Calculated properties

KZrF5 (Immm), (001) surface, 9.1 Å film
functional: vdW-DF2
CBM depth below vacuum: 3.7 eV

Sn2Pb4S3Te3 (P3m1), substitutional gallium impurity at the tin site (next to 3 S and 3 Te), 1 in 6
functional: r2SCAN
lattice constant a: 4.355 Å
unit cell dimension c: 21.63 Å
doped-site bond distance d_avg, averaged over the 6 nearest neighbours: 3.107 Å
volumetric strain based on volume per atom: -0.643 %

Cu2RhIr4 (Immm)
functional: r2SCAN
mean interatomic distance between iridium and its 12 nearest neighbouring atoms: 2.671 Å

Zn2Ca (P63/mmc), neutral zinc vacancy (6-fold site), 36-atom cell
functional: HSE06
density of states within about 0.4 eV of the Fermi energy: 0.390 states/eV per atom

γ-Ni2SiO4, substitutional chromium impurity at the silicon site, 1 in 4
functional: DD-RSH-CAM
calculated widest band gap in the vicinity of the Fermi level: 4.261 eV
calculated electronic gap between occupied and empty levels: 4.261 eV
cell spin magnetic moment: 18 Bohr magnetons
max. atomic spin moment ms: 1.868 Bohr magnetons

GaFe (R-3m), substitutional lead impurity at the gallium site (site 1 of 3), 1 in 13
functional: PBEsol+DMFT
largest long-lived d-shell local moment in the paramagnetic state: 2.039 Bohr magnetons
maximum equal-time d-shell moment: 2.437 Bohr magnetons

SrAu6Ge (R-3m), (11-20) surface, 13.7 Å film
functional: r2SCAN
mean nearest-neighbour distance: 2.634 Å
z_max − z_min of the slab's atomic positions: 12.65 Å
minimum atomic pair distance r_min: 2.448 Å

Al4CoRh2Ir (R-3m)
functional: PBEsol
E_form: -0.9 eV per atom

CuCo5 (P-6m2)
functional: MACE-MPA-0 (machine-learned potential)
remark: without LO-TO splitting
highest phonon wavenumber at q = 0 (without LO–TO splitting): 244 cm⁻¹

LaNiSi2, (11-20) film, about 8 Å thick (on the ordered crystal's own axes)
functional: PBEsol
density of states within about 0.2 eV of the Fermi energy: 0.419 states/eV per atom

Cd5Se3Te2 (I-4m2), (100) surface, 4.4 Å film
functional: LDA
calculated band gap: 1.7 eV
experimental value: CdSe0.6Te0.4 (hexagonal, P63mc): band gap = 1.55 eV (film, optical absorption)

Ti3SiO (Cmcm)
functional: PBEsol
calculated band gap: 0.0 eV

Au3InSbBi (P21/m)
functional: r2SCAN
density of states within about 0.4 eV of the Fermi energy: 0.406 states/eV per atom

Nb2O3 (C2/c), substitutional tantalum impurity at the niobium site, 25% Ta
functional: PBEsol
density of states within about 0.4 eV of the Fermi energy: 0.270 states/eV per atom

Bi2In6Co (P-62m), (10-10) facet, 20.7 Å film
functional: HSE06
remark: doubtful
density of states within about 0.2 eV of the Fermi energy: 0.408 states/eV per atom

Al2Pt4LaMg (R-3m), neutral lanthanum on the magnesium site, 32-atom cell
functional: LDA
density of states within about 0.4 eV of the Fermi energy: 0.416 states/eV per atom

Pt2CoFe (I4/mmm), (100) facet, 7.5 Å film
functional: BEEF-vdW
density of states within about 0.2 eV of the Fermi energy: 0.880 states/eV per atom
spin polarisation in the vicinity of the Fermi level: -41.71 %
max. atomic spin moment ms: 3.123 Bohr magnetons

In3Sc4YN8 (P2/m)
functional: HLE16
calculated widest band gap in the vicinity of the Fermi level: 1.430 eV
calculated electronic gap between occupied and empty levels: 1.430 eV

Al4Ca5 (C2/m), neutral aluminum vacancy (next to 2 Al), 36-atom cell, Al-rich
functional: HSE06
remark: doubtful: it includes the strain energy of another functional's geometry
defect formation enthalpy ΔHf: 0.8 eV

Al2Ti (Pmmn), (010) facet, 3.7 Å film
functional: LDA
vacuum work function: 3.6 eV

Zr4As3 (I-43d)
functional: LDA
density of states within about 0.4 eV of the Fermi energy: 0.638 states/eV per atom

Cu12IrNi (P-1)
functional: vdW-DF
remark: doubtful: it includes the strain energy of another functional's geometry
ΔE_mix vs. C2/m NiCu6 and C2/m IrCu6: -2.902 meV/atom

FeBiO3 (R-3c)
functional: MACE-MPA-0 (machine-learned potential)
volume per atom: 12 Å³/atom
experimental value: FeBiO3 (R3c): volume = 12.40 Å³/atom (10 K, diffraction)

BaAgI3 (C2/m), (001) surface, 15.2 Å film
functional: optB88-vdW
CBM depth below vacuum: 2.9 eV

SmSeO3Cl (Pnma), substitutional yttrium impurity at the samarium site, 1 in 4
functional: HSE06
calculated electronic gap between occupied and empty levels: 3.767 eV
cell spin magnetic moment: 15 Bohr magnetons
max. atomic spin moment ms: 4.872 Bohr magnetons

CrRb2CsF6 (Fm-3m)
functional: vdW-DF
magnetic moment: 0.3 μB per atom

NiIr4W5 (P4/mmm), (110) facet, 5.8 Å film
functional: PBEsol
surface energy σ: 3.7 J m-2

PbO2 (Pnma), substitutional sulfur impurity at the oxygen site (4-fold site), 6.25% S
functional: HISS
remark: doubtful: the average over energy may be far from the value at the Fermi level itself, and can even change the other way
density of states within about 0.4 eV of the Fermi energy: 0.024 states/eV per atom

cubic CdO2, neutral lithium in an interstitial position, 24-atom cell
functional: AM05
remark: doubtful
calculated widest band gap in the vicinity of the Fermi level: 0.755 eV

Co3CdO4 (Pm-3m)
functional: PBEsol
remark: not the ground state
bulk modulus B0: 183 GPa

Ca5Ge3 (I4/mcm), substitutional aluminum impurity at the germanium site (9-fold site), 1 in 12
functional: r2SCAN+SOC
substitution energy: 1.7 eV

Cu8Au2Si (C2/m)
functional: HSE06
density of states within about 0.4 eV of the Fermi energy: 0.237 states/eV per atom